First-principles data

cubic Li2RhGa (#216) by SCAN+rVV10 → R at 589 nm 67.52 %, refractive index at 589 nm 1.698, k (589 nm) 3.692, k (193 nm) 1.100
Mg2ZrAg2Ga2 (C2/m) by r2SCAN meta-GGA → R at 589 nm 47.38 %, refractive index at 193 nm 0.792, k (193 nm) 1.803
tetragonal Zn3BN3 (#123) by r2SCAN meta-GGA → R at 589 nm 17.52 %, refractive index at 589 nm 2.430, k (589 nm) 0.135, refractive index at 193 nm 2.618, k (193 nm) 1.486
rhombohedral HgGeO3 (#167) by DFT (PBEsol) → R at 589 nm 21.14 %, refractive index at 589 nm 2.655, k (589 nm) 0.328, refractive index at 193 nm 1.988, k (193 nm) 0.839
orthorhombic ordered Ga0.25Al0.75P (#25), neutral gallium vacancy (V_Ga), biaxial ε∥ = -0.75% in (100) ({110} in cubic indices), 32 atoms/cell by EV93 (remark: doubtful: the moment doesn't fit the electron count, so bands are partly filled on this k-mesh) → R at 589 nm 19.09 %, refractive index at 589 nm 2.544, k (589 nm) 0.129, refractive index at 193 nm 1.382, k (193 nm) 2.893
Ca3Sn5GeP6 (Cm) by r2SCAN+rVV10 → R at 589 nm 43.17 %, refractive index at 589 nm 4.333, k (589 nm) 1.435, refractive index at 193 nm 0.641, k (193 nm) 2.186
O1-NiO2 (#164), arsenic-on-oxygen substitution (As_O), 1 out of 18 by rev-vdW-DF2 → R at 589 nm 48.07 %, refractive index at 589 nm 3.511, k (589 nm) 2.587, refractive index at 193 nm 1.002, k (193 nm) 1.492
cubic PtSbAs (#198) by DFT (PBEsol) → R at 589 nm 56.35 %, refractive index at 589 nm 5.471, k (589 nm) 2.875, refractive index at 193 nm 1.409, k (193 nm) 2.397
orthorhombic VSe (#62) by DFT (PBEsol) → R at 589 nm 49.85 %, refractive index at 589 nm 3.520, refractive index at 193 nm 1.712, k (193 nm) 2.428
tetragonal Mg2GeO4 (#141) by r2SCAN meta-GGA → R at 589 nm 8.029 %, refractive index at 589 nm 1.791, k (589 nm) 0.000, refractive index at 193 nm 1.997 [observed: Mg2GeO4 (Fd-3m): refractive index = 1.769 (powder, at 589 nm, grain immersion in white light)]
hexagonal MoGe2 (#180) by rSCAN → R at 589 nm 55.37 %, k (589 nm) 2.833, refractive index at 193 nm 2.062, k (193 nm) 3.584
Ga5N3SeS2 (Pmm2) by DFT (PBEsol) → R at 589 nm 24.27 %, refractive index at 589 nm 2.923, k (589 nm) 0.218, refractive index at 193 nm 2.309, k (193 nm) 2.151
TiCuNiAl (F-43m) by WC → R at 589 nm 47.03 %, refractive index at 589 nm 3.239, k (589 nm) 2.548, refractive index at 193 nm 1.488, k (193 nm) 2.199
rhombohedral Au5Sn (#155) by DFT (PBEsol) → R at 589 nm 69.21 %, refractive index at 589 nm 1.777, k (589 nm) 3.921, k (193 nm) 1.746
tetragonal Ca2AgCu3P4 (#115), antimony-on-phosphorus substitution (Sb_P) (site 3 of 3), Sb doping level: 12.5% by DFT (PBEsol) → R at 589 nm 42.00 %, refractive index at 589 nm 3.166, refractive index at 193 nm 1.547, k (193 nm) 1.881
trigonal AgAlS2 (#156), calcium-on-silver substitution (Ca_Ag), Ca doping level: 11.1% by MN15-L → R at 589 nm 18.92 %, refractive index at 589 nm 2.538, k (589 nm) 0.060, refractive index at 193 nm 2.710, k (193 nm) 1.368
Pt2Ni3GeSi3 (Amm2) by DFT (PBEsol) → R at 589 nm 57.35 %, refractive index at 589 nm 3.115, k (589 nm) 3.504, refractive index at 193 nm 1.901, k (193 nm) 2.427
Ag4TeS5 (I4/m) by r2SCAN meta-GGA → R at 589 nm 31.85 %, refractive index at 589 nm 2.669, k (589 nm) 1.485, refractive index at 193 nm 1.460, k (193 nm) 1.698
tetragonal NaGaO2 (#122), magnesium-on-sodium substitution (Mg_Na), 1 out of 8 by r2SCAN meta-GGA → R at 589 nm 2.181 %, refractive index at 589 nm 1.344, k (589 nm) 0.040, refractive index at 193 nm 1.699, k (193 nm) 0.432
orthorhombic V5Ru (#65) by r2SCAN meta-GGA (remark: doubtful: two programs disagree under PBEsol) → R at 589 nm 61.33 %, refractive index at 589 nm 3.684, k (589 nm) 4.021, refractive index at 193 nm 0.838, k (193 nm) 2.551
Zr3Ir2PdAl3 (P-62m) by r2SCAN meta-GGA → R at 589 nm 56.88 %, refractive index at 589 nm 3.922, k (589 nm) 3.486, refractive index at 193 nm 1.298, k (193 nm) 2.313
monoclinic ordered NbSe0.25S2.75 (#6) by MVS → R at 589 nm 39.63 %, refractive index at 589 nm 4.148, k (589 nm) 0.991, refractive index at 193 nm 1.729, k (193 nm) 2.306
trigonal HfTaZr (#156) by DFT (PBEsol) → R at 589 nm 58.62 %, refractive index at 589 nm 2.405, k (589 nm) 3.414, refractive index at 193 nm 1.192, k (193 nm) 2.530
Cu3In (P63/mmc) by r2SCAN meta-GGA → R at 589 nm 77.92 %, refractive index at 589 nm 0.623, k (589 nm) 2.942, refractive index at 193 nm 1.119, k (193 nm) 1.797
Cd3SbBr3 (Pm-3m) by mBEEF → R at 589 nm 26.95 %, refractive index at 589 nm 2.819, k (589 nm) 0.923, refractive index at 193 nm 1.468, k (193 nm) 1.136
tetragonal In4Sn2GaBi (#115) by GAM → R at 589 nm 89.96 %, refractive index at 589 nm 1.173, k (589 nm) 6.483, refractive index at 193 nm 0.142, k (193 nm) 1.887
Au6In (R-3) by v2-sregTM → R at 589 nm 67.87 %, refractive index at 589 nm 1.026, k (589 nm) 2.944, refractive index at 193 nm 1.720, k (193 nm) 1.589
hexagonal Hf3Zr3CoIn2 (#189) by r2SCAN meta-GGA → R at 589 nm 51.29 %, refractive index at 589 nm 2.935, k (589 nm) 2.935, refractive index at 193 nm 1.556, k (193 nm) 1.951
LaScO4 (Cm) by HSE06+BSE → R at 589 nm 13.45 %, refractive index at 589 nm 2.158
rhombohedral Au12InSi (#148) by v2-sregTM → R at 589 nm 69.96 %, refractive index at 589 nm 1.366, k (589 nm) 3.548, refractive index at 193 nm 1.652, k (193 nm) 1.622
rhombohedral NiCdF6 (#148), zinc-on-cadmium substitution (Zn_Cd), 1 out of 4 by DFT (PBEsol) (remark: doubtful: two programs disagree under PBEsol) → R at 589 nm 24.08 %, refractive index at 589 nm 2.424, k (589 nm) 1.024
monoclinic ordered SrAs2.5P0.5 (#8) by r2SCAN meta-GGA → R at 589 nm 37.40 %, refractive index at 589 nm 3.898, k (589 nm) 0.956, refractive index at 193 nm 1.613, k (193 nm) 2.262